Calculated properties

1. Pb6SSe3Te2 [Pmm2]: GGA-PBEsol computed energy separation between the highest filled and lowest empty states 0.115 eV
2. In7Ir3 [Im-3m], V_Ir^{×}, simulation box of 40 atoms: r2SCAN+rVV10 computed energy separation between the highest filled and lowest empty states 0.000 eV
3. W2SSe3 [Imm2], Li_i^{×}, simulation box of 24 atoms: vdW-DF computed energy separation between the highest filled and lowest empty states 0.000 eV
4. FeCl4 [Cmmm], Fe_Cl^{×} (1-fold site), simulation box of 30 atoms: r2SCAN+rVV10 (remark: doubtful: the moment doesn't fit the electron count, so bands are partly filled on this k-mesh) computed energy separation between the highest filled and lowest empty states 0.000 eV
5. ZnLaSbS [R-3m]: r²SCAN computed energy separation between the highest filled and lowest empty states 0.000 eV
6. SbS [P-3m1], Bi substituting for Sb (site 2 of 3), 1 in 18: HSE06+D3(BJ) computed energy separation between the highest filled and lowest empty states 0.134 eV
7. InAgTe2 [I-42d], Mo_Ag, 25% Mo substitution: HSE06 (remark: doubtful: the moment doesn't fit the electron count, so bands are partly filled on this k-mesh) computed energy separation between the highest filled and lowest empty states 0.000 eV, total magnetization of the cell 1.75 μB, maximum spin magnetic moment on a single atom 1.390 μB
8. alpha-V2O5, P_O (2-fold site), on 1 of 20 sublattice sites: GGA-PBEsol computed energy separation between the highest filled and lowest empty states 0.000 eV
9. IrGaS [Pmn21], neutral Ga vacancy, 24-atom cell: r²SCAN computed energy separation between the highest filled and lowest empty states 0.000 eV
10. Al5InP5Sb [Cm], V_P^{×} (site 3 of 5), simulation box of 36 atoms: HSE06 (remark: doubtful: the run may have ended in a false, metastable or unconverged electronic or spin state) computed energy separation between the highest filled and lowest empty states 0.000 eV
11. Cu6SnWSe8 [I-4m2]: GGA-PBEsol computed energy separation between the highest filled and lowest empty states 0.017 eV
12. GaIn6P3As4 [R3m], Ge_In (site 3 of 6), 16.7% Ge substitution: HSE06 computed energy separation between the highest filled and lowest empty states 0.000 eV
13. TaAs2 [C2/m], Ta_As^{×} (8-fold site), simulation box of 36 atoms: HISS computed energy separation between the highest filled and lowest empty states 0.131 eV
14. BiSbOS2 [Cmme], As_S (4-fold site), on 1 of 12 sublattice sites: r2SCAN+D3(BJ) computed energy separation between the highest filled and lowest empty states 0.000 eV
15. Mn2InBiO6 [R3], Co_Mn (site 1 of 2), on 1 of 8 sublattice sites: GGA-PBEsol computed energy separation between the highest filled and lowest empty states 0.000 eV
16. chalcopyrite SnCdAs2, P_As, on 1 of 20 sublattice sites: LDA computed energy separation between the highest filled and lowest empty states 0.000 eV
17. MnKF3 [I4/mcm], Ga_Mn, on 1 of 8 sublattice sites: HSEsol computed energy separation between the highest filled and lowest empty states 1.452 eV, total magnetization of the cell 4 μB, maximum spin magnetic moment on a single atom 4.418 μB
18. Ga4As3Sb [Cm], Bi_Sb (site 2 of 2), on 1 of 6 sublattice sites: HSE06 computed energy separation between the highest filled and lowest empty states 0.046 eV, computed width of the largest electronic gap close to E_F 0.243 eV; vs measured: GaAs0.75Sb0.25 (alloy, F-43m): band gap 1.08 eV (film, 300 K, photoemission)
19. NaBrF2 [P63/mmc], Te substituting for Br, 1 in 8: LDA (remark: doubtful: the moment doesn't fit the electron count, so bands are partly filled on this k-mesh) computed energy separation between the highest filled and lowest empty states 0.000 eV
20. BiAgBa [P4/nmm], Cd_Ag, on 1 of 8 sublattice sites: HSE06 computed energy separation between the highest filled and lowest empty states 0.000 eV
21. InCuSSe [I2_12_12_1]: r²SCAN computed energy separation between the highest filled and lowest empty states 0.196 eV, computed width of the largest electronic gap close to E_F 0.212 eV; vs measured: InCuSSe (alloy, I-42d): band gap 1.2 eV
22. Ta3S5 [P1], As substituting for S (site 7 of 10), 1 in 20: HSE06 computed energy separation between the highest filled and lowest empty states 0.000 eV
23. Mg3Al2GeO8 [Cm], neutral O vacancy (site 6 of 8), 28-atom cell: RS-DDH computed energy separation between the highest filled and lowest empty states 2.871 eV
24. ZnHgSe2 [P3m1]: SCAN+rVV10 computed energy separation between the highest filled and lowest empty states 0.000 eV